Be2Si (beryllium silicide) (space group Fm-3m)
functional: LAK
average volume per atom: 12 Å³ per atom

Sc-Zr compound ScZr5 (space group Cm), external pressure of 1 GPa
functional: DFT (r2SCAN)
average volume per atom: 23 Å³ per atom

CsRb2CdF5 (cesium rubidium cadmium fluoride) (space group Immm), (100) plane strained biaxially by -1.5%
functional: DFT (PBEsol)
average volume per atom: 20 Å³ per atom

Ti2HfS4Se2 (space group Cm), at 8 GPa
functional: r2SCAN+D3(BJ)
average volume per atom: 18 Å³ per atom

MgCdSe2 (magnesium cadmium selenide) (space group P4/mmm)
functional: HISS
average volume per atom: 22 Å³ per atom

Sc-Ta-Mo compound ScTaMo4 (space group C2/m)
functional: PET-OMat-S (machine-learned potential)
average volume per atom: 17 Å³ per atom

AsCd6Cs3P5Rb3 (space group P31m), uniaxial strain ε = -0.75% along [1-100]
functional: DFT (r2SCAN)
average volume per atom: 32 Å³ per atom

Li-Ta-Rh-Tl compound LiTaRhTl (space group F-43m)
functional: BLYP
average volume per atom: 17 Å³ per atom

Ba2PbS3 (barium lead sulfide) (space group P-3m1)
functional: PBEsol+D3(BJ)
average volume per atom: 29 Å³ per atom

As2Ga4NP (space group R3m), external pressure of 5 GPa
functional: GFN1-xTB (tight binding)
average volume per atom: 20 Å³ per atom

okayamalite (B2Ca2O7Si), uniaxial strain ε = -2% along [100]
functional: PET-OMAD-S (machine-learned potential)
average volume per atom: 10 Å³ per atom
experiment: unstrained B2Ca2O7Si (P-421m): volume = 10.19 Å³/atom (diffraction)

La2YO2 (lanthanum yttrium oxide) (space group I4/mmm)
functional: PET-MAD-S 1.6 (machine-learned potential)
average volume per atom: 28 Å³ per atom

Mn-Fe-In compound MnFe5In4 (space group P4/mmm)
functional: DFT (LDA)
average volume per atom: 14 Å³ per atom

bixbyite manganese sesquioxide (space group Ia-3)
functional: MACE-MPA-0 (machine-learned potential)
average volume per atom: 11 Å³ per atom
experiment: volume = 10.43 Å³/atom (diffraction)

V-Co compound V2Co (space group I4/mcm)
functional: rMS-RPBEl
average volume per atom: 12 Å³ per atom

Co-Sn-Al compound Co6Sn5Al (space group Cmmm), (010) plane strained biaxially by +2.4%
functional: MACE-MPA-0 (machine-learned potential)
average volume per atom: 15 Å³ per atom